| crystal | symmetry | system | functional | remark | volume [Å³/atom] | experiment |
|---|---|---|---|---|---|---|
| CaHfPd7Hg3 | Pm | - | MACE-MPA-0 (machine-learned potential) | - | 19.5 | - |
| NaCl-type rubidium iodide | - | P = 4.5 GPa | PBEsol | - | 38.6 | RbI (Fm-3m) at ambient pressure: volume 49.21 Å³/atom (diffraction) |
| Zr3Ti3In2C2 | #115 | +0.75% isotropic strain within the (001) plane | MACE-MPA-0 (machine-learned potential) | - | 17.4 | - |
| TiVC2 | #166 | +1% isotropic strain within the (11-20) plane | PBE | - | 9.7 | - |
| Hf3S4Se2 | #8 | +0.5% isotropic strain within the (010) plane | PBE+D3(BJ) | - | 22.7 | - |
| Pb2ZrTiO6 (lead zirconate titanate 50/50) | #99 | uniaxial strain ε = -2% along [110] | PET-OMAD-S+D3(BJ) (machine-learned potential) | doubtful: it relaxed to a cell whose proportions differ from the given one's by over 8% | 13.0 | - |
| orthorhombic tridymite (silicon(IV) oxide) | #20 | - | PBEsol | - | 13.9 | volume 15.08 Å³/atom (diffraction) |
| CsCrBr3 | C2/m | - | MACE-MPA-0 (machine-learned potential) | - | 35.3 | CsCrBr3 (P63mc): volume 32.44 Å³/atom (diffraction) |
| ZnScAlSe4 | #160 | P = 4 GPa | MACE-MPA-0+D3(BJ) (machine-learned potential) | - | 22.1 | - |
| SiGe | #164 | - | PBE | - | 22.1 | - |
| TiCo6Ge6 | #191 | - | PBEsol | - | 12.5 | - |
| Rb2ScAgCl6 | P4/mmm | +2% uniaxial strain along [110] | PBEsol | - | 27.5 | - |